Li2PbGeSe4 (I-4) / DFT-PBEsol / mean atomic volume 27.2 Å3/atom
Ga$_{3}$N$_{2}$P (P3m1, #156) / RPBE / near-Fermi-level density of states (DOS, window half-width ≈ 0.2 eV) 0.071 states/eV per atom
Zn2La (Fd-3m) / DFT-PBE / bulk modulus 58 GPa
spinel trisilicon tetranitride / DFT-PBE / calculated min. direct gap 3.438 eV; vs expt.: band gap 4.8 eV (c (cubic))
tetragonal silicon(IV) sulfide (I$\bar{4}$2d, #122), under uniaxial strain of -4.5% in the [100] direction / DFT-PBEsol / length of lattice vector c 8.937 angstrom / ρ 2.422 g/cm³ / average nearest-neighbor distance 2.139 angstrom / shortest Si nearest-neighbour distance 2.137 angstrom / maximum distance from Si to its first-shell neighbors 2.142 angstrom / avg. transverse strain ε$_{T}$ 0.858 %; vs expt.: unstrained SiS2 (I-42d): a = 5.42, c = 8.718 Å (diffraction); unstrained SiS2 (orthorhombic, Ibam): density 2.02 g/cm³
ScPb$_{2}$NbO$_{6}$ (Pmm2, #25), under uniaxial strain of +1.5% in the [010] direction / DFT-r2SCAN / length of lattice vector a 4.011 angstrom / lattice parameter b 8.209 angstrom / length of lattice vector c 4.247 angstrom / ρ 7.697 g/cm³ / average nearest-neighbor distance 2.045 angstrom / shortest O nearest-neighbour distance 1.816 angstrom
Pb3ZrNb2O9 (P4/mmm), -1% biaxial strain in the (001) plane / DFT-r2SCAN / near-Fermi-level density of states (DOS, window half-width ≈ 0.4 eV) 0.285 states/eV per atom / strain energy per atom 3.578 meV per atom / average in-plane stress (tensile positive) -4.014 GPa
LiPdSi$_{2}$ (Cmcm, #63) / DFT-PBE / near-Fermi-level density of states (DOS, window half-width ≈ 0.2 eV) 0.401 states/eV per atom
PdCoOS (R3m, #160), under uniaxial strain of -2.4% in the [0001] direction / DFT-PBEsol / mean atomic volume 12.5 Å3/atom
CuSe (P63mc) / r2SCAN+D4 / near-Fermi-level density of states (DOS, window half-width ≈ 0.2 eV) 0.715 states/eV per atom / Fermi-surface average of v$_{F}$ 5.005 10⁵ m/s
hexagonal gadolinium sesquioxide, under uniaxial strain of -3% in the [1$\bar{1}$00] direction / SevenNet-0 (machine-learned potential) / minimum optical phonon frequency ω$_{min}$ at the Γ point (imaginary modes negative) 92.74 cm-1
ErNiGe$_{2}$ (Immm, #71) / DFT-PBE / length of lattice vector a 4.151 angstrom / lattice parameter b 8.491 angstrom / length of lattice vector c 15.89 angstrom; vs expt.: a = 4.114, b = 8.43, c = 15.741 Å (single crystal, 295 K, single-crystal X-ray diffraction, on the paper's own axes)
AgTlTe (Pnma, #62) / TASK / calculated energy gap 1.43 eV
Rh$_{5}$Ni (P$\bar{6}$m2, #187) / DFT-PBEsol / average nearest-neighbor distance 2.601 angstrom / length of lattice vector a 2.676 angstrom / length of lattice vector c 12.70 angstrom / average of the 12 shortest interatomic distances from the Rh site 2.657 angstrom
WMo2ReS8 (Pmm2) / GFN1-xTB (tight binding) (remark: doubtful: it relaxed to a cell whose proportions differ from the given one's by over 8%) / mean atomic volume 17.4 Å3/atom
BaAgAs (P6$_{3}$/mmc, #194) / PBE+D3 / mean atomic volume 27.4 Å3/atom; vs expt.: volume 27.32 Å³/atom (diffraction)
MoCo$_{2}$Al (P4/mmm, #123) / DFT-PBE / bulk modulus 217 GPa
CsPbF$_{2}$I (Pmmm, #47) / DFT-PBE / mean atomic volume 32.3 Å3/atom
Pb2SnS4 (Ama2) / PBE0@PBE / calculated energy gap 3.12 eV
ThHf$_{2}$O$_{6}$ (C2/m, #12) / MACE-MPA-0 (machine-learned potential) (remark: without LO-TO splitting) / highest phonon wavenumber at q = 0 (without LO–TO splitting) 669 cm-1
ScAlN2 (R-3m), +1% biaxial strain in the (0001) plane / DFT-PBE / calculated min. direct gap 1.596 eV
hcp La (P63/mmc) / PBEsol+SOC / near-Fermi-level density of states (DOS, window half-width ≈ 0.2 eV) 1.721 states/eV per atom
MgCdSn$_{2}$O$_{4}$ (Pm, #6) / MACE-MPA-0 (machine-learned potential) / minimum optical phonon frequency ω$_{min}$ at the Γ point (imaginary modes negative) 51.04 cm-1
CoCuSn$_{2}$ (P$\bar{6}$m2, #187), under uniaxial strain of -3% in the [11$\bar{2}$0] direction / DFT-PBE / length of lattice vector a 4.078 angstrom / length of lattice vector c 10.27 angstrom / ρ 8.269 g/cm³ / average nearest-neighbor distance 2.577 angstrom / shortest Co nearest-neighbour distance 2.481 angstrom / maximum distance from Co to its first-shell neighbors 2.653 angstrom